Computed values

ordered CdSe0.5Te0.5 [P3m1]
functional: DFT (PBE)
volume: 33 Å³/atom

Li2ZnGeO4 [C2/m]
functional: rigid-ion Morse (force field)
volume: 9 Å³/atom

Al3P2As [I-4m2]
functional: PET-OMAD-S (machine-learned potential)
volume: 21 Å³/atom

Zr5AlSiC3 [R3m]
functional: vdW-DF-C09
volume: 16 Å³/atom

NaNbS2 [P6_3/mmc], -3% biaxial strain in the (11-20) plane
functional: CHGNet 0.3.0 (machine-learned potential)
volume: 18 Å³/atom
measured: unstrained NaNbS2 (P63/mmc): volume = 17.81 Å³/atom (diffraction)

Li2MnN2 [P-3m1]
functional: AM05
volume: 8 Å³/atom

La2NiSiO6 [P-1]
functional: SevenNet-l3i5 (machine-learned potential)
volume: 11 Å³/atom

ordered Mg0.25Zn0.75O [Pmm2], -0.8% uniaxial strain along [100]
functional: r2SCAN meta-GGA
volume: 12 Å³/atom

NbCu [R-3m]
functional: DFT-LDA
volume: 14 Å³/atom

MoReTe4 [Cm]
functional: PBE+D3(BJ)
volume: 24 Å³/atom

TaMoN2 [Imm2]
functional: vdW-DF-cx
volume: 10 Å³/atom

CuNbO3 [R3c]
functional: SevenNet-0 (machine-learned potential)
volume: 12 Å³/atom
measured: CuNbO3 (C2/m): volume = 13.54 Å³/atom (diffraction)

Ag4AsBr [R-3m]
functional: PET-MAD-S 1.6 (machine-learned potential)
volume: 22 Å³/atom

Ti4AlSiC2 [Pm], at 5 GPa
functional: DFT (PBE)
volume: 13 Å³/atom

magnesium germanium arsenide (MgGeAs2) [Pna2_1]
functional: PET-OMat-S+D3(BJ) (machine-learned potential)
volume: 25 Å³/atom

LuSiGeNbO8 [I-4m2], at 2 GPa
functional: rVV10
volume: 12 Å³/atom

B1 scandium arsenide
functional: r2SCAN meta-GGA
volume: 21 Å³/atom
measured: volume = 20.39 Å³/atom (diffraction)

ordered Ga0.5Al1.5O3 [R3], +4.5% uniaxial strain along [0001]
functional: DFT (PBEsol)
volume: 9 Å³/atom

ordered ZnS0.6Se0.4 [R3m]
functional: Stillinger-Weber (force field)
volume: 21 Å³/atom

La4B2N5 [C2/m], -0.8% uniaxial strain along [100]
functional: DFT (PBEsol)
volume: 15 Å³/atom

ordered RuCl2.5Br0.5 [Amm2]
functional: rev-vdW-DF2
volume: 23 Å³/atom

yttrium niobate (YNbO4) [P2/c], -2% biaxial strain in the (010) plane
functional: DFT (PBEsol)
volume: 12 Å³/atom
measured: unstrained YNbO4 (C2/c): volume = 12.36 Å³/atom (diffraction)

InGa2P3 [I-4m2]
functional: r2SCAN meta-GGA
volume: 22 Å³/atom

Si4C [C2/m], at 6 GPa
functional: GFN1-xTB (tight binding)
volume: 17 Å³/atom

ZnNiCd2F8 [Immm]
functional: PET-OMat-S (machine-learned potential)
volume: 14 Å³/atom

yttrium hexaboride (YB6) [Pm-3m]
functional: SevenNet-l3i5 (machine-learned potential)
volume: 10 Å³/atom

AlN [F-43m]
functional: PBEsol+D3(BJ)
volume: 10 Å³/atom
measured: AlN (P63mc): volume = 10.43 Å³/atom (diffraction)

Ca2Sc2O5 [Ima2]
functional: SevenNet-0 (machine-learned potential)
volume: 14 Å³/atom

β-silicon nitride
functional: vdW-DF-cx
volume: 11 Å³/atom
measured: volume = 10.40 Å³/atom (295 K, diffraction)

ordered CsSn0.5Ge0.5Br3 [P4/mmm]
functional: DFT (PBE)
volume: 39 Å³/atom

ordered InSb0.5As0.5 [P-4m2], at 4 GPa
functional: DFT (PBE)
volume: 31 Å³/atom

SnSi4CGe4 [R3m], at 1 GPa
functional: PET-MAD-S 1.6 (machine-learned potential)
volume: 20 Å³/atom